Calculated properties

[r2SCAN meta-GGA] ordered Zr0.5Ti0.5NbB4 (Cmmm, #65): mass density = 6.110 g/cm^3, mean NN distance = 1.994 Å, a = 6.200 Å, lattice constant b = 10.75 Å, c = 3.356 Å, mean separation ⟨d⟩ between niobium and its 12 closest neighbors = 2.455 Å
[DFT (PBEsol)] AlB3N3P (Cm, #8), (010)-oriented surface, 4.2 Å slab: ionisation energy = 5.34 eV
[DFT (PBE)] FeTaN2 (P-6m2, #187), (11-20)-oriented surface, 7.4 Å slab: total magnetic moment per atom = 0.71 μ_B/atom
[DFT (PBE)] In2CO (P3m1), (11-20) surface, 7.4 Å film: electron affinity = 4.88 eV
[DFT (PBE)] GaP (R-3m), neutral P vacancy, 28-atom cell (remark: doubtful): net spin magnetic moment per cell = 0.401 μB, largest on-site spin moment = 0.028 μB
[DFT (PBEsol)] Cu3Al (Pmmn, #59): formation energy = -0.20 eV atom⁻¹ [experiment: Cu3Al (phase not stated): formation enthalpy -16.8 kcal/mol (298 K)]
[DFT (PBEsol)] LaYO3 (P-3m1), N substituting for O (next to 4 Y), 16.7% N: net spin magnetic moment per cell = 1 μB, largest on-site spin moment = 0.572 μB
[DFT (PBE)] ordered Hf0.5Zr0.5GeO4 (I-4, #82) (remark: doubtful: it includes the strain energy of another functional's geometry): enthalpy of mixing ΔH_mix from the I41/a end members HfGeO4 and ZrGeO4 = -0.104 meV/atom
[DFT (PBE)] rock-salt SnSe (Fm-3m), (001) surface, 12.1 Å film: mean NN distance = 2.767 Å, geometric slab thickness excluding atomic radii = 9.031 Å, smallest interatomic separation = 2.761 Å
[DFT (PBE)] PbSiGe2 (P-4m2, #115): average DOS within approximately ±0.4 eV of the Fermi level = 0.100 states/eV per atom
[DFT (PBE)] AuCuSn8 (C222, #21): B0 = 51 GPa
[DFT-LDA] alpha-gallium oxide (R-3c, #167) (remark: doubtful: it includes the strain energy of another functional's geometry): formation energy = -2.17 eV atom⁻¹ [experiment: Ga2O3 (C2/m): formation enthalpy -1089 kJ/mol (298 K, Kubaschewski thermochemical tables)]
[PBE+D3(BJ)] InVP2Br2 (P-6m2, #187): average DOS within approximately ±0.4 eV of the Fermi level = 0.566 states/eV per atom
[DFT (PBE)] white tin (tin), (100)-oriented surface, 8.9 Å slab: mean NN distance = 3.044 Å, geometric slab thickness excluding atomic radii = 5.623 Å, smallest interatomic separation = 3.019 Å
[PET-MAD-S 1.6 (machine-learned potential)] ordered In0.5Ga0.5Sb0.875As0.125 (Pm, #6): B0 = 46 GPa
[HSE06 hybrid DFT] rocksalt yttrium nitride, zirconium dopant on an yttrium site, 25% Zr-doped (remark: doubtful): net spin magnetic moment per cell = 0.333 μB, largest on-site spin moment = 0.080 μB
[PW91] ordered In0.5Ga0.5As (Pmn21, #31), (100)-oriented surface, 8.3 Å slab: ionisation energy = 4.99 eV
[DFT (PBEsol)] ordered LiSe0.5S0.5 (P63mc, #186): formation energy = -0.92 eV atom⁻¹
[SevenNet-0 (machine-learned potential)] EuPbTe2 (R-3m, #166), neutral lead-on-europium antisite defect, 28-atom host supercell, chemical potentials taken from the elemental phases: formation enthalpy = 2.51 eV
[HSE06@PBE] WMo2S6 (Cm, #8), 2D slab, number of layers: 2: computed Eg = 1.80 eV
[DFT-LDA] aluminum (Al), (110) thin film, slab thickness of about 10 Å: computed Eg = 0.00 eV
[DFT (PBEsol)] Nb2WMo2 (R-3m), (0001) surface, 4.6 Å film: average DOS within approximately ±0.2 eV of the Fermi level = 1.195 states/eV per atom
[PET-OMAD-S (machine-learned potential)] SrCaOsH6 (F-43m, #216), (110)-oriented surface, 7.8 Å slab: surface energy σ = 0.68 J/m²
[r²SCAN+D3(BJ)] WMo2VS8 (Pmm2, #25), arsenic dopant on a sulfur site (next to 1 Mo and 2 W), 12.5% As-doped (remark: doubtful): lattice constant b = 12.18 Å
[DFT (PBE)] tin disulfide (SnS2), neutral sulfur vacancy in a sheet, periodic cell with 36 atoms (remark: doubtful): electron affinity = 5.16 eV
[DFT (PBE)] zinc silicon nitride (ZnSiN2) (P3m1, #156): average volume per atom = 10.8 Å³/atom
[DFT (PBEsol)] InGaSb2 (P3m1): a = 4.455 Å, c = 7.352 Å
[DFT (PBE)] ordered Sc0.5In0.5N (P4/mmm, #123): formation energy = -0.74 eV atom⁻¹
[r2SCAN meta-GGA] Mg2CdZnTe4 (Cm), neutral Te vacancy (next to 3 Mg and 1 Zn), 32-atom cell, from the pure elements: formation enthalpy = 3.85 eV
[DFT (PBEsol)] W2B (I4/mcm), neutral W vacancy, 24-atom cell, B-rich: formation enthalpy = 2.41 eV
[DFT-LDA] Hf3ZrTi2N6 (P2/m, #10), neutral zirconium-on-hafnium antisite defect (site 1 of 2), periodic cell with 24 atoms: average DOS within approximately ±0.4 eV of the Fermi level = 0.360 states/eV per atom
[DFT (PBE)] Sn4Ge2SeTe5 (P3m1, #156), indium dopant on a tin site (site 1 of 4), site fraction 1/12: substitution energy E_sub = 0.18 eV